{"formula": "intermetallic Ta₂Ru₃", "sg": "#62", "xc": "r²SCAN", "computed bandgap [eV]": 0.00}
{"formula": "chalcopyrite CuBSe₂", "sg": "#122", "xc": "r²SCAN", "bulk elastic modulus [GPa]": 98}
{"formula": "magnesium tungsten oxide MgW₂O₆", "sg": "#31", "xc": "r2SCAN+U, by a search for non-collinear orders", "net moment μ_net with unconstrained spin directions [μB per formula unit]": 0.00}
{"formula": "manganese chromium oxide MnCr₂O₄", "sg": "#227", "xc": "r2SCAN+U", "formation enthalpy [eV atom⁻¹]": -2.34}
{"formula": "manganese tungsten oxide Mn₃WO₆", "sg": "#148", "xc": "HSE06", "computed lowest direct bandgap [eV]": 3.04, "density ρ [g/cm3]": 6.21, "decomposition energy (negative if stable) [meV/atom]": 18}
{"formula": "niobium molybdenum oxide NbMoO₄", "sg": "#109", "xc": "r2SCAN+U", "volume [Å³/atom]": 12.0}
{"formula": "CrB-type YSi", "xc": "r²SCAN", "volume [Å³/atom]": 21.7}
{"formula": "intermetallic La₉Co₂Bi₉", "sg": "#139", "xc": "r²SCAN", "modulus of elasticity in shear [GPa]": 29, "Young's modulus E [GPa]": 75}
{"formula": "cesium tin telluride Cs₄SnTe₄", "sg": "#121", "xc": "a learned potential, Reuss's bound at 300 K, on a structure that the potential relaxed and DFT didn't", "MLFF Reuss bound on the bulk modulus at T = 300 K [GPa]": 12.5}
{"formula": "TiGeO2", "sg": "Pmma", "xc": "r2SCAN+U", "remark": "the magnetic order is undecided", "net spin moment [Bohr magnetons per atom]": 0.00}
{"formula": "rutile HfO₂", "sg": "#136", "experiment": "HfO2 (P21/c): volume 11.53 Å³/atom (diffraction)", "xc": "r2SCAN+rVV10", "volume [Å³/atom]": 12.5}
{"formula": "nickel palladium selenide NiPd₆Se₄", "sg": "#4", "xc": "r²SCAN", "remark": "the magnetic order is undecided", "net spin moment [Bohr magnetons per atom]": 0.00}